{"formula": "ordered Mg0.75Zn0.25O", "sg": "#221", "xc": "DFT (PBE)", "mean atomic volume [Å^3/atom]": 9.8}
{"formula": "CaHg", "sg": "#166", "xc": "DFT-LDA", "mean atomic volume [Å^3/atom]": 24.7}
{"formula": "In2NSb", "sg": "#115", "xc": "DFT (r2SCAN)", "mean atomic volume [Å^3/atom]": 24.0}
{"formula": "BeWO4", "sg": "#216", "xc": "DFT (PBEsol)", "mean atomic volume [Å^3/atom]": 20.0}
{"formula": "rutile OsO2", "experimental value": "volume = 10.75 Å³/atom (diffraction)", "xc": "DFT (PBEsol)", "mean atomic volume [Å^3/atom]": 10.5}
{"formula": "rutile-type SiO2", "case": "+2% uniaxial strain along [100]", "experimental value": "unstrained SiO2 (P42/mnm): volume = 7.77 Å³/atom (diffraction)", "xc": "RPBE+D3", "mean atomic volume [Å^3/atom]": 8.1}
{"formula": "RbLiS", "sg": "#129", "experimental value": "volume = 23.67 Å³/atom (diffraction)", "xc": "DFT-LDA", "mean atomic volume [Å^3/atom]": 21.6}
{"formula": "tetragonal CsO2", "sg": "I4/mmm", "experimental value": "volume = 24.55 Å³/atom (diffraction)", "xc": "CHGNet 0.3.0 (machine-learned potential)", "mean atomic volume [Å^3/atom]": 25.5}
{"formula": "C54 TiSi2", "sg": "Fddd", "case": "at 4 GPa", "experimental value": "TiSi2 (Fddd) at ambient pressure: volume = 14.14 Å³/atom (diffraction)", "xc": "optB88-vdW", "mean atomic volume [Å^3/atom]": 14.1}
{"formula": "rock-salt YAs", "sg": "Fm-3m", "experimental value": "volume = 24.21 Å³/atom (diffraction)", "xc": "DFT (r2SCAN)", "mean atomic volume [Å^3/atom]": 24.7}
{"formula": "fcc Hf", "experimental value": "Hf (P63/mmc): volume = 22.35 Å³/atom (diffraction)", "xc": "LAK", "mean atomic volume [Å^3/atom]": 23.6}
{"formula": "Ga2AsN", "sg": "#115", "xc": "DFT-LDA", "mean atomic volume [Å^3/atom]": 16.3}
{"formula": "D022 TiAl3", "xc": "DFT-LDA", "mean atomic volume [Å^3/atom]": 15.2}
{"formula": "PbAs2O6", "sg": "#162", "xc": "PET-OMAD-S (machine-learned potential)", "mean atomic volume [Å^3/atom]": 13.0}
{"formula": "CuAu-ordered GaP0.5As0.5", "case": "-3% biaxial strain in the (001) plane", "xc": "DFT (r2SCAN)", "mean atomic volume [Å^3/atom]": 20.9}
{"formula": "Ca2ZnN2", "sg": "#139", "experimental value": "volume = 16.26 Å³/atom (diffraction)", "xc": "DFT (PBEsol)", "mean atomic volume [Å^3/atom]": 15.7}